Calculated properties

Ga4Pd3Ba in P4/mmm, No. 123, Au atom occupying a Pd lattice site (8-fold site), 16.7% Au-doped; DFT (r2SCAN) (remark: doubtful: the k-mesh, or the interpolation on it, may be too coarse); a: 4.402 Å; lattice parameter c: 8.384 Å
GaPtZr in P-62m, No. 189; DFT (r2SCAN); a: 7.127 Å; lattice parameter c: 3.600 Å; ρ: 11.20 g/cm3; mean NN distance: 2.690 Å; average bond length from Ga to its 4 closest atoms: 2.631 Å
Al4GaP2As3 in Cm, No. 8, In atom occupying an Al lattice site (site 3 of 4), 1/12 substitution; DFT (r2SCAN); a: 13.17 Å; lattice constant b: 3.975 Å; lattice parameter c: 9.732 Å; ⟨d⟩ from the doped site to its 4 NNs: 2.572 Å; relative change in volume per atom: 1.458 %
AlTlCu2Se4 in I-4, No. 82, Zn atom occupying an Al lattice site, 1/4 substitution; DFT (r2SCAN); a: 5.717 Å; lattice parameter c: 11.53 Å; ⟨d⟩ from the doped site to its 4 NNs: 2.457 Å; relative change in volume per atom: -0.240 %
W6NbTa in Imm2, No. 44; DFT (r2SCAN); a: 3.194 Å; lattice constant b: 4.518 Å; lattice parameter c: 18.09 Å; ρ: 17.51 g/cm3; mean NN distance: 2.750 Å; shortest interatomic distance: 2.737 Å
TaHf3S4Se4 in Cm, No. 8; r2SCAN+D3(BJ); a: 25.11 Å; lattice constant b: 3.613 Å; lattice parameter c: 6.274 Å
C40 TaSi2 in P6422, Na substituting for Si, 16.7% Na; DFT (r2SCAN); a: 4.858 Å; lattice parameter c: 6.742 Å; ⟨d⟩ from the doped site to its 14 NNs: 2.934 Å; relative change in volume per atom: 6.605 %
SrGeV2O8 in P-3, No. 147; DFT (r2SCAN); a: 5.256 Å; lattice parameter c: 6.795 Å
ZrTeS4, Sb atom occupying a S lattice site (next to 2 Te and 1 Zr) in a sheet, 1/48 substitution; DFT (r2SCAN) (remark: doubtful: the cells may differ in a second way, such as a distortion that only some of them made, so their differences needn't come from the stated change); a: 3.769 Å; lattice constant b: 6.608 Å; geometric thickness (center to center of the outermost atoms): 3.595 Å; ⟨d⟩ from the doped site to its 3 NNs: 3.003 Å; relative variation of the area per atom: 0.942 %
Ca4Bi2O in I4/mmm, S substituting for O, 1 in 5; DFT (r2SCAN); a: 4.808 Å; lattice parameter c: 16.62 Å; ⟨d⟩ from the doped site to its 4 NNs: 2.621 Å; relative change in volume per atom: 3.746 %
Co4SrGe6, (001) thin film, with a thickness of about 8 Å, orientation given in the ordered crystal's own axes; DFT (PBEsol); a: 6.275 Å; mean NN distance: 2.379 Å; geometric thickness (center to center of the outermost atoms): 7.998 Å
Sc2MgGeO6 in R3, No. 146, Y atom occupying a Sc lattice site (site 1 of 2), 1/14 substitution; hybrid DFT (HSE06); a: 5.181 Å; lattice parameter c: 13.70 Å; ⟨d⟩ from the doped site to its 6 NNs: 2.247 Å; relative change in volume per atom: 0.412 %
Co2La in P6/mmm, No. 191; DFT (PBEsol); a: 3.878 Å; lattice parameter c: 4.203 Å; ρ: 7.787 g/cm3; mean NN distance: 2.516 Å; shortest interatomic distance: 2.239 Å
PdZrAs in P31m, No. 157; DFT (r2SCAN); a: 6.727 Å; lattice parameter c: 3.968 Å
AgScP2Se6 in P-31c, No. 163; HSE06+D3; a: 6.474 Å; lattice parameter c: 13.72 Å; ρ: 4.592 g/cm3; mean NN distance: 2.310 Å; mean spacing of neighbouring layers: 6.861 Å; vs experiment: a = 6.463, c = 13.349 Å (298 K, powder X-ray diffraction)
Mg5MnPt6 in Immm; DFT (r2SCAN); a: 4.188 Å; lattice constant b: 7.010 Å; lattice parameter c: 12.56 Å; ρ: 12.13 g/cm3; mean NN distance: 2.719 Å; shortest interatomic distance: 2.712 Å